DFT results

## Pd5AlI2, freestanding sheet, uniaxial ΔL/L0 = -1.5% along the in-plane direction orthogonal to a shortest lattice vector
DFT (PBEsol) results
remark: doubtful
density of electronic states g(E) within roughly 0.2 eV on either side of the Fermi level: 0.398 states/eV per atom

## Ge2ZrTiO6 (space group I4mm)
hybrid DFT (HSE06) results
theoretical energy gap: 2.48 eV

## PbFCl-type BaFBr
DFT (PBEsol) results
formation energy from the elements: -3.20 eV atom⁻¹

## PtCo3SiS2 (space group R-3m)
MACE-MPA-0 (machine-learned potential) results
Hill-averaged shear modulus GH: 39.57 GPa
isotropic Young's modulus in the Voigt–Reuss–Hill (VRH) scheme: 106.4 GPa
second-order elastic constant C11: 187.6 GPa
second-order elastic constant C12: 96.88 GPa
second-order elastic constant C13: 86.06 GPa
second-order elastic constant C33: 132.5 GPa

## PtPdNi2Si4 (space group Pm), [010] axis strained uniaxially by +2.25%
DFT (PBEsol) results
unit cell dimension a: 5.311 Å
lattice parameter b: 3.494 Å
c: 5.737 Å
density: 8.286 g/cm^3
average nearest-neighbor distance: 2.320 Å
minimum first-shell distance around Si: 2.296 Å

## Mg3CdZn4O8 (space group Pm), +2% uniaxial strain along [001]
PBE+D4 results
harmonic mean of the directional hole effective masses: 0.676 m0

## Pb2SnSSe2 (space group Immm), [100] axis strained uniaxially by +0.75%
PET-OMat-S (machine-learned potential) results
average volume per atom: 28.5 Å³ per atom

## Fe8Co5Pd3 (space group Cmm2)
DFT (PBE) results
magnetization M: 2.01 μB/atom

## Co4HfTaGe4 (space group Cmmm)
DFT (PBEsol) results
formation energy from the elements: -0.32 eV atom⁻¹

## Cd3ZnS2Se2 (space group Pm), [010] axis strained uniaxially by -0.75%
DFT (PBE) results
harmonic mean of the directional hole effective masses: 0.241 m0
energy difference ΔE with respect to the unstrained lattice: 0.283 meV atom⁻¹
uniaxial stress (+ tensile, − compressive): -0.363 GPa

## Ge2MoCrTe6, freestanding sheet
DFT (r2SCAN) results
maximum local spin moment: 3.086 Bohr magnetons

## TiSSe, sheet
DFT (PBEsol) results
remark: doubtful
density of electronic states g(E) within roughly 0.2 eV on either side of the Fermi level: 0.238 states/eV per atom

## β-tin Si (space group I4_1/amd), [110] axis strained uniaxially by +2.4%
RPBE results
theoretical energy gap: 0.00 eV
observed: unstrained Si (diamond structure, Fd-3m): band gap 1.12 eV

## ordered ScTe0.5Se0.5 (space group P3m1), (0001) biaxial strain, ε = +0.8%
PBE+D3(BJ) results
unit cell dimension a: 3.875 Å
c: 22.22 Å
density: 5.111 g/cm^3
average nearest-neighbor distance: 2.774 Å
minimum first-shell distance around Se: 2.613 Å
maximum first-shell bond length around selenium: 2.823 Å

## TaTiN2 (space group Imm2)
rSCAN results
density of electronic states g(E) within roughly 0.2 eV on either side of the Fermi level: 0.622 states/eV per atom

## LaMnMg2 (space group P4/mmm)
LAK results
magnetization M: 1.04 μB/atom

## AgCo (space group P-6m2)
PET-OMat-S (machine-learned potential) results
second-order elastic constant C44: 32.19 GPa
Poisson's ratio from the Hill-averaged bulk and shear moduli: 0.345
aggregate compressional wave velocity VP: 4.378 km s⁻¹
speed of sound (shear waves, polycrystal): 2.131 km s⁻¹
elastic Debye temperature θD: 291.9 K

## cubic perovskite PbHfO3
DFT (PBE) results
unit cell dimension a: 4.153 Å
density: 10.06 g/cm^3
average nearest-neighbor distance: 2.248 Å
minimum first-shell distance around O: 2.076 Å
maximum first-shell bond length around oxygen: 2.076 Å

## MnAl2O4 spinel (space group Fd-3m), -2.4% biaxial strain in the (001) plane
DFT (PBE) results
maximum local spin moment: 4.244 Bohr magnetons
observed: unstrained MnAl2O4 (spinel, Fd-3m): ordered moment 3.7 μB (for Mn, neutron diffraction)

## ordered W0.25Mo0.75Te2 (space group Imm2), (010) biaxial strain, ε = -1.6%
rVV10 results
average volume per atom: 26.0 Å³ per atom

## Cu2NiSn (space group Cmcm), (001) biaxial strain, ε = +0.5%
DFT (PBEsol) results
average volume per atom: 13.5 Å³ per atom
observed: unstrained Cu2NiSn (Fm-3m): volume 13.26 Å³/atom (diffraction)

## ordered CdS0.5Se0.5 (space group I2_12_12_1), (001) biaxial strain, ε = -1%
DFT (LDA) results
harmonic mean of the directional hole effective masses: 0.155 m0

## CdInAlO4 (space group R3m)
DFT (PBEsol) results
harmonic mean of the directional hole effective masses: 2.561 m0
Hill-averaged shear modulus GH: 38.64 GPa
isotropic Young's modulus in the Voigt–Reuss–Hill (VRH) scheme: 107.4 GPa
second-order elastic constant C11: 217.5 GPa
second-order elastic constant C12: 121.8 GPa

## Pb4Zr2Sb2O13 (space group Imm2), P = 3 GPa
PET-MAD-S 1.6 (machine-learned potential) results
average volume per atom: 14.3 Å³ per atom

## Ga3AlN2P2 (space group P3m1)
PET-MAD-S 1.6 (machine-learned potential) results
average volume per atom: 15.3 Å³ per atom

## Co7GeSi (space group P3m1), at 3 GPa
PET-OMat-S (machine-learned potential) results
average volume per atom: 11.0 Å³ per atom

## trigonal Se (space group P3_221), (10-10) biaxial strain, ε = -1.6%
hybrid DFT (HSE06) results
theoretical energy gap: 1.20 eV
observed: unstrained Se (P3121): band gap 1.8 eV (0 K)

## Na2NiTiO4 (space group P2/m), (100) biaxial strain, ε = +1.5%
CHGNet 0.3.0 (machine-learned potential) results
energy difference ΔE with respect to the unstrained lattice: 2.320 meV atom⁻¹
average in-plane stress (σxx + σyy)/2 (tensile > 0): 2.249 GPa

## TaVSi4 (space group C222)
DFT (LDA) results
theoretical energy gap: 0.00 eV

## ordered In0.25Ga0.75N (space group Cm), (100) biaxial strain, ε = -0.5%
GFN1-xTB (tight binding) results
energy difference ΔE with respect to the unstrained lattice: 0.395 meV atom⁻¹
average in-plane stress (σxx + σyy)/2 (tensile > 0): -0.932 GPa

## ScBi2FeO6 (space group R3), (0001) biaxial strain, ε = +1.5%
PET-OMat-S (machine-learned potential) results
remark: not the ground state; without LO-TO splitting
highest-frequency Γ mode without LO–TO splitting: 613 cm^-1

## Mg2Ge2N3Cl3 (space group R3), (10-10) biaxial strain, ε = +2.4%
mBJ results
theoretical Eg^dir: 2.869 eV